{"formula": "NbTa2", "sg": "P-3m1", "case": "on the lattice of NbW2", "xc": "revPBE", "D(E) averaged from about 0.2 eV below to about 0.2 eV above EF [states/eV per atom]": 1.223}
{"formula": "AgBSi", "sg": "P63/mmc", "xc": "SCAN", "D(E) averaged from about 0.2 eV below to about 0.2 eV above EF [states/eV per atom]": 0.143}
{"formula": "WC-type MoN", "sg": "P-6m2", "xc": "PBE+D2", "D(E) averaged from about 0.2 eV below to about 0.2 eV above EF [states/eV per atom]": 0.542, "Fermi-surface average of vF [10⁵ m/s]": 6.320}
{"formula": "ordered Na0.5Li0.5Sn2As2", "sg": "P2/m", "xc": "PBE+D3", "D(E) averaged from about 0.2 eV below to about 0.2 eV above EF [states/eV per atom]": 0.301}
{"formula": "Ta-Mo compound TaMo3", "sg": "Cmmm", "xc": "DFT (PBE)", "D(E) averaged from about 0.2 eV below to about 0.2 eV above EF [states/eV per atom]": 0.480, "Fermi-surface average of vF [10⁵ m/s]": 6.707, "direction-averaged Drude plasma frequency [eV]": 6.937, "bulk resistivity × MFP, directional mean [10⁻¹⁶ Ω m²]": 8.744}
{"formula": "LaO2TeTi", "sg": "P4/mmm", "xc": "DFT (PBE)", "D(E) averaged from about 0.2 eV below to about 0.2 eV above EF [states/eV per atom]": 0.442, "spin polarisation near the Fermi level [%]": 7.14, "largest single-site spin moment (m_max) [μB]": 0.101}
{"formula": "strontium nickel germanide SrNi2Ge2", "sg": "I4/mmm", "case": "under uniaxial strain of +3% in the [001] direction", "xc": "DFT (PBE)", "D(E) averaged from about 0.2 eV below to about 0.2 eV above EF [states/eV per atom]": 0.643, "energy difference ΔE with respect to the unstrained lattice [meV atom⁻¹]": 2.816, "longitudinal stress in uniaxial tension (+) or compression (−) [GPa]": 1.606}
{"formula": "Ni3Hg2Ga", "sg": "P4/mmm", "xc": "DFT (PBE)", "D(E) averaged from about 0.2 eV below to about 0.2 eV above EF [states/eV per atom]": 0.570}
{"formula": "Sr2MnS4", "sg": "I4/mmm", "case": "+3.6% biaxial strain in the (001) plane", "xc": "PW91", "D(E) averaged from about 0.2 eV below to about 0.2 eV above EF [states/eV per atom]": 0.497, "spin polarisation near the Fermi level [%]": 14.37, "largest single-site spin moment (m_max) [μB]": 3.074}
{"formula": "Mn-Fe compound Mn2Fe5", "sg": "R-3m", "case": "under uniaxial strain of +4.5% in the [0001] direction", "xc": "DFT (PBE)", "remark": "doubtful", "D(E) averaged from about 0.2 eV below to about 0.2 eV above EF [states/eV per atom]": 1.840, "energy difference ΔE with respect to the unstrained lattice [meV atom⁻¹]": 31.53, "longitudinal stress in uniaxial tension (+) or compression (−) [GPa]": 20.63}
{"formula": "tin oxide Sn6O", "sg": "P-31m", "xc": "revTPSS", "D(E) averaged from about 0.2 eV below to about 0.2 eV above EF [states/eV per atom]": 0.537}
{"formula": "Pd-Co compound PdCo", "sg": "R-3m", "xc": "vdW-DF2", "D(E) averaged from about 0.2 eV below to about 0.2 eV above EF [states/eV per atom]": 1.132, "Fermi-surface average of vF [10⁵ m/s]": 3.452, "spin polarisation near the Fermi level [%]": -77.35, "largest single-site spin moment (m_max) [μB]": 1.874, "lab value": "Co0.5Pd0.5 (alloy, Fm-3m): ordered moment = 1.97 μB (for Co, magnetic diffuse neutron scattering)"}